DFT results

HSE06@PBE predicts that an atomically thin sheet of rhombohedral Bi$_2$Te$_2$S [R$\bar{3}$m, no. 166] (N = 2 layers) has a theoretical smallest direct gap of 0.931 eV. When bulk Bi2Te2S (R-3m) is measured, the band gap is 0.22 eV (polycrystal, from the Seebeck coefficient against temperature).
HSE06@PBE predicts that a (11$\bar{2}$0)-oriented rhombohedral ZnCdTe$_2$ surface [R3m, no. 160] (film thickness 6.8 Å) has a theoretical smallest direct gap of 2.248 eV.
PBE+D3 gives the (111) surface of cuprite (dicopper oxide) (film thickness 9.8 Å) a theoretical smallest direct gap of 0.573 eV. As measured, bulk Cu2O (Pn-3m) has a band gap of 2.1 eV (direct).
HSE06@PBE gives a (001)-oriented slab of lithium bromide (LiBr) (~14 Å thick, outermost Li replaced by Ag) a theoretical smallest direct gap of 4.298 eV.
HSE06@PBE predicts that MoSeTe [P3m1] has a theoretical smallest direct gap of 1.211 eV.
HSE06@PBE predicts that a (100)-oriented monoclinic Ge$_4$S$_3$Se$_5$ surface [C2, no. 5] (film thickness 15.3 Å) has a theoretical smallest direct gap of 2.266 eV.
vdW-DF2 predicts that an atomically thin sheet of ε-indium monoselenide (1 monolayer) has a theoretical smallest direct gap of 1.726 eV. As measured, InSe (P-6m2) has an optical gap of 1.9 eV (film, 2 layers, 300 K, photoluminescence).
DFT-PBEsol predicts that a (11$\bar{2}$0)-oriented trigonal Zn$_2$SSe surface [P3m1, no. 156] (film thickness 7.8 Å) has a theoretical smallest direct gap of 2.419 eV.